- hexagonal Y2MnNiO6 (space group P-6m2, #187): HSE06 hybrid DFT highest spin moment of any atom 3.184 Bohr magnetons; vs experiment: Y2MnNiO6 (P21/c): ordered moment 3.12 μB (for Mn, 10 K, neutron powder diffraction)
- monoclinic PtNi6 (space group C2/m, #12), antiferromagnetic order between adjacent (010) planes: DFT-LDA highest spin moment of any atom 0.309 Bohr magnetons, total energy minus that of the run with ferromagnetic starting moments 26.98 meV per Ni atom
- monoclinic TiVO4 (space group P2_1/m, #11): DFT (PBEsol) highest spin moment of any atom 0.650 Bohr magnetons
- NiO (space group R-3m): PBEsol+U highest spin moment of any atom 1.649 Bohr magnetons; vs experiment: ordered moment 2 μB (rhombohedral, for Ni, neutron diffraction)
- BiMn2SbO6 (space group R3): HSE06 hybrid DFT highest spin moment of any atom 4.051 Bohr magnetons
- Ni2CrGa3O8 (space group P1): PBE+U highest spin moment of any atom 2.950 Bohr magnetons
- double perovskite Ba2NdNbO6: DFT (PBE) highest spin moment of any atom 2.798 Bohr magnetons
- monoclinic Cr3As2Sb (space group Pm, #6): DFT (PBE) highest spin moment of any atom 2.700 Bohr magnetons
- monoclinic CsCrP2Se7 (space group C2, #5), uniaxial strain ε = -0.5% along [100]: DFT (PBEsol) highest spin moment of any atom 2.866 Bohr magnetons
- BiI3-type FeCl3, +3% axial strain along [11-20] at fixed cross-section: rVV10 (remark: not the ground state) highest spin moment of any atom 3.814 Bohr magnetons, E(ε) − E(0) 2.926 meV/atom, tension-positive uniaxial stress 1.292 GPa; vs experiment: unstrained FeCl3 (R-3): ordered moment 4.3 μB (for Fe, 4.2 K, neutron diffraction)
- cubic Cs2RuCl6 (space group Fm-3m, #225), uniaxial strain ε = +0.75% along [001]: DFT (PBE) highest spin moment of any atom 1.344 Bohr magnetons
- cubic Mo4AlS8 (space group F-43m, #216): rev-vdW-DF2 highest spin moment of any atom 0.160 Bohr magnetons